Simulation summary

rutile-type iridium dioxide | PET-MAD-S 1.6 (machine-learned potential) | V/N 10.6 Å3/atom [experiment: volume 10.68 Å³/atom (diffraction)]
ZrSnTe₄, free-standing 2D crystal, uniaxial Δa/a0 = +0.8%, with a the shortest lattice vector | DFT (PBE) | E_vac − EF 5.16 eV
CoGaSn (I4mm) | PET-OMat-S (machine-learned potential) | elastic tensor component C11 102.1 GPa | elastic tensor component C12 51.01 GPa | elastic tensor component C13 20.78 GPa | elastic tensor component C33 32.47 GPa | elastic tensor component C44 -71.96 GPa
SrPtZn (Ima2) | SevenNet-l3i5 (machine-learned potential) | V/N 22.6 Å3/atom
rhombohedral Al4C3 (R-3m), -1.2% uniaxial strain along [1-100] | revPBE+D3(BJ) | calculated bandgap 1.38 eV [experiment: unstrained Al4C3 (R-3m): band gap 3.0 eV (approximate value)]
CuAu-I ordered GaInAs2 (P-4m2), -1% biaxial strain in the (001) plane | PET-OMat-S (machine-learned potential) | energy relative to the unstrained structure 1.333 meV atom⁻¹ | mean in-plane normal stress in the tension-positive convention -0.813 GPa
Pb3Si5 (Pmm2) | r²SCAN+SOC | V/N 26.7 Å3/atom
GeSi₅C₅Sn (P3) | PET-OMat-S (machine-learned potential) | elastic tensor component C44 98.63 GPa | ν_VRH 0.180 | empirically estimated Vickers hardness 19.47 GPa | longitudinal wave speed cL in a polycrystal 8.841 km/s | shear sound speed (polycrystalline) 5.522 km/s | Debye temperature ΘD from the average sound velocity 773.8 K